{"compound": "L12 PdCu3", "space_group": "Pm-3m, no. 221", "method": "BLYP", "volume [Å³/atom]": 13.7, "measured": "volume 12.56 Å³/atom (diffraction)"}
{"compound": "B1 YbTe", "method": "RPBE", "bulk modulus [GPa]": 32, "measured": "bulk modulus 46 GPa (298 K)"}
{"compound": "chalcopyrite AgAlTe2", "system": "structure relaxed with r2SCAN+rVV10", "method": "G0W0 from r2SCAN, plus r2SCAN's shift by spin-orbit coupling", "calculated band gap [eV]": 2.16, "measured": "band gap 2.27 eV"}
{"compound": "NiO", "space_group": "Fm-3m", "method": "revTPSS", "lattice constant a [Å]": 4.156, "measured": "a = 4.18 Å (NaCl type, phase in directionally solidified NiO-Gd2O3 eutectic, X-ray diffraction)"}
{"compound": "α-KHF2", "space_group": "I4/mcm, no. 140", "method": "HSE06", "remark": "the highest of several in any direction", "LO phonon at Γ [cm⁻¹]": 1711}
{"compound": "K3Ta2AsSe11", "space_group": "Cc, no. 9", "method": "PBEsol", "formation energy [eV/atom]": -0.71}
{"compound": "1T-PtS2", "method": "rVV10", "volume [Å³/atom]": 19.1, "measured": "volume 18.26 Å³/atom (diffraction)"}
{"compound": "Cs2CuCl4", "space_group": "Pnma, no. 62", "method": "vdW-DF2", "lattice constant a [Å]": 9.973, "lattice constant b [Å]": 7.732, "lattice constant c [Å]": 12.596, "measured": "a = 9.719, b = 7.658, c = 12.358 Å (diffraction, on the paper's own axes)"}
{"compound": "1T-ZrS2", "space_group": "P-3m1, no. 164", "method": "HSE06+D3", "remark": "of the electrons alone, at long wavelengths", "refractive index": 2.83, "birefringence": 0.666, "measured": "refractive index 3.14 (at 589 nm, middle principal value)"}
{"compound": "delta-Y2S3", "method": "B3LYP", "formation energy [eV/atom]": -2.43, "measured": "formation enthalpy -1180 kJ/mol (298 K)"}
{"compound": "Ca5(BO3)3F", "space_group": "Cm, no. 8", "method": "PBEsol", "volume [Å³/atom]": 12.4, "measured": "volume 12.59 Å³/atom (diffraction)"}
{"compound": "orthorhombic Sb2Se3", "space_group": "Pnma", "method": "vdW-DF-cx", "formation energy [eV/atom]": -0.25, "measured": "formation enthalpy -128 kJ/mol (at 298.15 K, by direct synthesis calorimetry)"}
{"compound": "AlB2-type HfB2", "method": "rVV10", "isotropic shear modulus [GPa]": 236, "isotropic Young's modulus [GPa]": 540, "isotropic Poisson's ratio": 0.142, "elastic constant C11 [GPa]": 589, "elastic constant C12 [GPa]": 70.3, "elastic constant C13 [GPa]": 129, "measured": "shear modulus 228 GPa, Young's modulus 480 GPa (hexagonal), Poisson's ratio 0.12 (298 K)"}
{"compound": "scheelite-type SrMoO4", "space_group": "I41/a", "method": "HSEsol", "Debye temperature [K]": 377, "measured": "Debye temperature 373 K (calorimetric, relaxation calorimetry)"}
{"compound": "Mn2SiO4", "space_group": "Pnma", "method": "B3LYP", "spin moment of Mn [μB]": 4.25, "measured": "ordered moment 2.56 μB (tephroite, single crystal, for Mn, 20 K, M1 site, antiferromagnetic component, in applied magnetic field, polarized neutron diffraction)"}
{"compound": "Ba4Ru3O10", "space_group": "Cmce, no. 64", "method": "r2SCANh", "isotropic shear modulus [GPa]": 51.2, "isotropic Young's modulus [GPa]": 133, "isotropic Poisson's ratio": 0.301, "elastic constant C11 [GPa]": 192, "elastic constant C12 [GPa]": 78.1, "elastic constant C13 [GPa]": 69.7}